Computed values

LDA run on CdCl2-type NiCl2 [R-3m], -2% biaxial strain in the (0001) plane finished: highest spin moment of any atom = 1.398 μB, elastic strain energy = 6.424 meV per atom, mean in-plane stress σ_∥ (positive = tensile) = -2.999 GPa; vs experiment: unstrained NiCl2 (CdCl2 type, R-3m): ordered moment = 2.11 μB (for Ni)
r2SCAN run on ordered MnSe₀.₅Te₀.₅ [C222], +2% uniaxial strain along [001] finished: highest spin moment of any atom = 4.241 μB
AM05 run on SnMnLa₂O₆ [C2/m] finished: highest spin moment of any atom = 4.391 μB
r2SCAN run on Au₅Mn₂O₆ [P-31m] finished: highest spin moment of any atom = 3.800 μB
r2SCAN run on Rb2Cr4O7 [Cm] finished: highest spin moment of any atom = 3.040 μB
PBEsol+U run on KCoO2 [I-4], -1.5% biaxial strain in the (001) plane finished: highest spin moment of any atom = 2.797 μB
PBEsol run on NbFeO₄ [Cmmm], spins alternating (110) planes finished: highest spin moment of any atom = 3.899 μB, E − E_FM (reference started ferromagnetic) = -63.30 meV per Fe atom
LDA run on Fe5Co3Mn2 [P4/mmm] finished: highest spin moment of any atom = 2.459 μB
r2SCAN run on K2CoSiO4 [Pc] finished: highest spin moment of any atom = 2.640 μB
MS2 run on rhombohedral FeLaO₃, at 6 GPa finished: highest spin moment of any atom = 3.859 μB; vs experiment: FeLaO3 (orthorhombic perovskite, Pnma) at ambient pressure: ordered moment = 4.6 μB (for Fe)
revPBE run on Ba2LuRuO6 [Fm-3m] (remark: not the ground state) finished: highest spin moment of any atom = 1.821 μB; vs experiment: ordered moment = 2.06 μB (for Ru, by neutron diffraction)
PBE+U run on Hf₂CoKF₁₁ [C2/m] finished: highest spin moment of any atom = 2.830 μB
PBE+U run on Na8Cu3Mn2O10 [Cm] finished: highest spin moment of any atom = 3.800 μB
PBE run on ordered Ta₀.₅Nb₀.₅Mn₂ [Amm2] finished: highest spin moment of any atom = 1.030 μB
PBE+U run on CrNa₄O₄ [P-1] finished: highest spin moment of any atom = 1.970 μB
rev-vdW-DF2 run on ordered MnSe₀.₂₅Te₀.₇₅ [P4mm] finished: highest spin moment of any atom = 3.567 μB